Calculated properties

formula  symmetry  system  method  result  measured
ordered Cd$_{0.5}$Zn$_{0.5}$S  P3m1  biaxially strained by -3% in the (11$\bar{2}$0) plane  DFT-PBEsol  a-axis lattice constant 3.885 angstrom; c-axis length 6.336 angstrom; density 4.705 g/cm³; mean distance to the closest neighbouring atom 2.346 angstrom; shortest Cd–neighbor distance in the first coordination shell 2.465 angstrom; distance from cadmium to the furthest atom in its first coordination sphere 2.483 angstrom  -
CoNi$_3$Ge$_2$Si$_2$  Pm  biaxially strained by +4.5% in the (001) plane  DFT-PBEsol  a-axis lattice constant 5.530 angstrom; b 3.405 angstrom; c-axis length 5.457 angstrom; density 7.053 g/cm³; mean distance to the closest neighbouring atom 2.318 angstrom; shortest Co–neighbor distance in the first coordination shell 2.251 angstrom  -
Hg$_2$Zn$_5$S$_6$Se  R3m  biaxially strained by -2.25% in the (0001) plane  DFT-PBE  a-axis lattice constant 3.875 angstrom; c-axis length 70.25 angstrom; density 5.449 g/cm³; mean distance to the closest neighbouring atom 2.385 angstrom; shortest Hg–neighbor distance in the first coordination shell 2.520 angstrom; distance from mercury to the furthest atom in its first coordination sphere 2.638 angstrom  -
Ba$_2$InSbSe$_5$  Cmc2$_1$  uniaxial strain ε = +0.75% along [001]  DFT-PBEsol  a-axis lattice constant 4.272 angstrom; b 18.86 angstrom; c-axis length 13.10 angstrom; density 5.704 g/cm³; mean distance to the closest neighbouring atom 2.774 angstrom; shortest In–neighbor distance in the first coordination shell 2.557 angstrom  Ba2InSbSe5 (Cmc21): a = 4.305, b = 18.968, c = 13.034 Å (153 K, diffraction, on the paper's own axes); unstrained Ba2InSbSe5 (orthorhombic): density 5.65 g/cm³ (153 K, calculated from X-ray cell)
ordered K$_{0.5}$Li$_{0.5}$HO  P$\bar{4}$m2  -  DFT-PBEsol  a-axis lattice constant 4.680 angstrom; c-axis length 3.085 angstrom; density 1.967 g/cm³; mean distance to the closest neighbouring atom 1.484 angstrom  -
3R-CuInO$_2$  -  biaxially strained by -0.8% in the (10$\bar{1}$0) plane  DFT-PBE  a-axis lattice constant 3.374 angstrom; c-axis length 17.38 angstrom; density 6.167 g/cm³; mean distance to the closest neighbouring atom 1.932 angstrom; shortest In–neighbor distance in the first coordination shell 2.203 angstrom; distance from indium to the furthest atom in its first coordination sphere 2.218 angstrom  unstrained CuInO2 (R-3m): a = 3.292, c = 17.388 Å (diffraction)
Ga3AlPAs3  Cm  +1.6% biaxial strain in the (010) plane  DFT-r2SCAN  a-axis lattice constant 13.38 angstrom; b 3.942 angstrom; c-axis length 6.984 angstrom; density 4.505 g/cm³; mean distance to the closest neighbouring atom 2.428 angstrom; shortest As–neighbor distance in the first coordination shell 2.447 angstrom  -
Fe$_2$Ni  P$\bar{3}$m1  biaxially strained by -2.4% in the (0001) plane  DFT-PBE  a-axis lattice constant 3.932 angstrom; c-axis length 2.492 angstrom; density 8.480 g/cm³; mean distance to the closest neighbouring atom 2.406 angstrom; shortest Ni–neighbor distance in the first coordination shell 2.429 angstrom; distance from nickel to the furthest atom in its first coordination sphere 2.492 angstrom  -